First-principles data

r2SCANh run on kesterite Ag₂ZnSiS₄, (001)-plane biaxial strain: -3% finished: calculated bandgap = 2.80 eV [lab value: unstrained Ag2ZnSiS4 (monoclinic, Pc): band gap = 3.28 eV (direct)]
r2SCAN meta-GGA run on La₅CoSn (space group P4/mmm), (001)-plane biaxial strain: -1.2% finished: V/N = 29.2 A^3/atom
DFT (PBEsol) run on RaCrSeO6 (space group P312), at 6 GPa finished: V/N = 13.4 A^3/atom
PET-OMAD-S (machine-learned potential) run on Ag₃TlGa₂Te₆ (space group I-4) finished: C44 = 21.57 GPa, Hill-averaged Poisson ratio = 0.345, longitudinal acoustic velocity (polycrystalline average) = 3.215 km/s, aggregate shear-wave velocity VS = 1.563 km/s, θD from elastic constants = 165.8 K
r2SCAN+D3(BJ) run on ThSi2-type YSi₂, (001)-plane biaxial strain: +3.6% finished: V/N = 19.0 A^3/atom [lab value: unstrained YSi2 (P6/mmm): volume = 17.53 Å³/atom (diffraction)]
r2SCAN meta-GGA run on MoP₂ (space group C2/m), uniaxial ε_[001] = +2.4%, ε⊥ = 0 finished: average nearest-neighbor distance ⟨dNN⟩ = 2.403 Å, shortest bond length from Mo to its first coordination sphere = 2.490 Å, longest center-to-vertex distance in the Mo coordination polyhedron = 3.170 Å
r2SCAN meta-GGA run on Rb₂MoF₆ (space group P-3m1) finished: V/N = 16.5 A^3/atom
PET-OMat-S (machine-learned potential) run on Sc₃Fe₂Au (space group P4/mmm) finished: bulk modulus B = 103 GPa